Simulation summary

| Compound | Space group | System | Theory | Remark | Atomic volume [A^3/atom] | experiment |
|---|---|---|---|---|---|---|
| Sn<sub>3</sub>GeSi<sub>2</sub>N<sub>8</sub> | #6 | under biaxial strain of -0.75% in the (010) plane | GGA-PBEsol | - | 13.5 | - |
| BiSb | Fm-3m | - | AM05 | - | 31.8 | - |
| monoclinic GaAlO<sub>3</sub> | #12 | under biaxial strain of -2% in the (001) plane | GGA-PBEsol | - | 9.8 | - |
| hcp Cu | - | under biaxial strain of -2% in the (0001) plane | PET-OMAD-S (machine-learned potential) | - | 11.0 | unstrained Cu (Fm-3m): volume = 11.60 Å³/atom (diffraction) |
| tetragonal PbTiO<sub>3</sub> | #99 | under biaxial strain of -1% in the (001) plane | GGA-PBEsol | - | 12.8 | unstrained PbTiO3 (P4mm): volume = 12.62 Å³/atom (298 K, diffraction) |
| InGaAl2O6 | Cm | - | GGA-PBE | - | 11.2 | - |
| MnPtNi<sub>6</sub> | #225 | - | GGA-PBEsol | - | 11.3 | - |
| gamma-TaNO | - | under biaxial strain of -0.8% in the (001) plane | r²SCAN | - | 13.4 | unstrained TaNO (C2/m): volume = 13.51 Å³/atom (diffraction) |
| InBi | #216 | - | MACE-MPA-0 (machine-learned potential) | - | 39.2 | InBi (P4/nmm): volume = 29.88 Å³/atom (diffraction) |
| InGaNSb | #25 | - | MACE-MPA-0 (machine-learned potential) | doubtful: it relaxed to a cell whose proportions differ from the given one's by over 8% | 21.5 | - |
| Ba<sub>2</sub>SrIrO<sub>6</sub> | #225 | - | SevenNet-0 (machine-learned potential) | not the ground state | 16.3 | Ba2SrIrO6 (R-3m): volume = 15.63 Å³/atom (298 K, diffraction) |
| FeCoF<sub>4</sub> | #65 | - | revPBE | - | 12.7 | - |